Calculated properties

- WBa2O5 (Pnma): PBEsol+U calculated widest DOS gap near the Fermi level E_F 2.841 eV, calculated gap between the highest occupied and lowest unoccupied levels 2.841 eV [experiment: band gap 3.9 eV (powder, UV-vis diffuse reflectance)]
- Sc3YC2S2 (P3m1), neutral Sc vacancy defect (site 3 of 3), 32-atom cell, chemical potentials of the pure elements: r2SCAN energy of formation 7.55 eV